formula	symmetry	system	experimental value	functional	remark	result
Nb2SSe3	-	sheet	-	hybrid DFT (HSE06)	-	calculated band gap 0.00 eV
Nb2O5	C2/m	-	Nb2O5 (C2/c): volume 11.91 Å³/atom (diffraction)	PET-OMat-S (machine-learned potential)	-	V/N 18.9 Å^3/atom
ZnO	R-3m, No. 166	at the lattice parameters of NiO	-	DFT (PBE)	-	average nearest-neighbor distance 2.095 angstrom; ⟨dNN⟩ (Zn site, 6-fold coordination) 2.095 angstrom
Bi3Te2Se	P3m1, No. 156	-	-	GFN1-xTB (tight binding)	-	Hill shear modulus 18.98 GPa; VRH Young's modulus 51.74 GPa; second-order elastic constant C11 90.38 GPa; second-order elastic constant C12 44.23 GPa; second-order elastic constant C13 55.26 GPa; second-order elastic constant C33 77.30 GPa
Ni3CoGeSi3	Pm, No. 6	-	-	DFT-LDA	-	V/N 11.8 Å^3/atom
ZnCdCl4	C2/m, No. 12	-	-	BLYP+D3	-	calculated Eg (direct) 3.761 eV
VTaTi2Si4	Pmmm, No. 47	-	-	RPBE	doubtful: it includes the strain energy of another functional's geometry	formation energy from the elements -0.34 eV per atom
CrMgO3	Pm-3m, No. 221	-	-	CHGNet 0.3.0 (machine-learned potential)	-	softest optical mode frequency at q = 0 (negative if unstable) -245.5 cm-1
Al2Ga3As2Sb3	Imm2, No. 44	-	-	PET-MAD-S 1.6+D3(BJ) (machine-learned potential)	-	Debye temperature from elastic constants 290.6 K
cubic ZrSrO3	Pm-3m, No. 221	P = 7.5 GPa	-	DFT (r2SCAN)	-	electron effective mass m* 0.50 m0
LiBPbO4	I-4	-	-	DFT (PBEsol)	-	softest optical mode frequency at q = 0 (negative if unstable) 160.7 cm-1; mean electronic dielectric constant ε∞ 4.621; zero-frequency electronic refractive index (directional average) 2.150; optical birefringence (extraordinary minus ordinary) 0.107
AlSc2N3	I4/mmm, No. 139	ε_biax = -1.2% in the (110) plane	-	PET-OMat-S+D3(BJ) (machine-learned potential)	-	strain energy per atom 4.608 meV/atom; average in-plane stress (tensile positive) -6.098 GPa
HfBa4O6	R-3c, No. 167	ε_biax = +1% in the (0001) plane	-	PET-OMat-S+D3(BJ) (machine-learned potential)	-	strain energy per atom 1.795 meV/atom; average in-plane stress (tensile positive) 1.537 GPa
Ge7Si3	R3m, No. 160	-	-	DFT (PBEsol)	-	calculated Eg (direct) 0.385 eV
SiSeI2	C2/m, No. 12	-	-	DFT-LDA	-	density of states N(E) averaged over approximately EF ± 0.2 eV 0.415 states/eV per atom
MgReSbBi	I4/mmm, No. 139	P = 3 GPa	-	optB88-vdW	-	V/N 23.0 Å^3/atom